First-principles data

Ni2Se in Cmcm, +1% uniaxial strain along [001]; DFT-HSE06; calculated band gap: 0.00 eV
Sr$_2$CdPBi in Cmc2$_1$, constrained to the Ca$_2$CdPBi lattice; DFT (LDA) (remark: doubtful: the gap is so narrow that the bands may be crossed or inverted); calculated band gap: 0.13 eV
Ir-Ga compound IrGa in P2$_1$/c; DFT-r2SCAN; calculated band gap: 0.00 eV
niobium tungsten molybdenum sulfide (NbWMoS$_6$) in Cm; r2SCAN+SOC; calculated band gap: 0.00 eV
chalcopyrite ZnGeP$_2$, +3% uniaxial deformation along [110]; r2SCAN0; calculated band gap: 2.57 eV [lab value: unstrained ZnGeP2 (chalcopyrite, I-42d): band gap 2.2 eV (0 K, direct)]
hafnium telluride (HfTe) in P4/nmm, (001) in-plane biaxial strain of +3.6%, no out-of-plane cell relaxation; HSE06+D3(BJ) (remark: doubtful: it relaxed to a cell whose proportions differ from the given one's by over 8%); calculated band gap: 0.00 eV
Al$_3$BAs$_4$ in Cm, constrained to the Ga$_3$BAs$_4$ lattice; DFT-HSE06; calculated band gap: 1.54 eV
MgGeTeO$_6$ in P312; HSE12s; calculated band gap: 5.26 eV
AlB2-type TiB$_2$, +3.38% [1$\bar{1}$00]/[11$\bar{2}$0] shear strain; rVV10; calculated band gap: 0.00 eV [lab value: unstrained TiB2 (P6/mmm): band gap 0 eV (a metal, no gap)]
ZrTiO4 in I41md; revTPSS; calculated band gap: 2.39 eV [lab value: ZrTiO4 (alloy, Pbcn): band gap 3.65 eV (diffuse reflectance at room temperature)]
palladium silver sulfide (PdAg$_2$S) in Cmcm; optPBE-vdW; calculated band gap: 0.00 eV
niobium molybdenum oxide (Nb$_2$MoO$_8$) in Cmm2; AM05; calculated band gap: 1.31 eV
Nb-Co-Pt compound NbCo$_4$Pt in F$\bar{4}$3m; DFT-HSE06; calculated band gap: 0.00 eV
ordered Sc$_3$Cu$_2$Al$_{0.5}$In$_{0.5}$ in Cmmm; DFT-r2SCAN; calculated band gap: 0.00 eV
TlAlPAs in Cm, on the lattice of InAlPAs; M06; calculated band gap: 1.72 eV
CaO6Cl2 in C2/c; DFT-HSE06; calculated band gap: 6.66 eV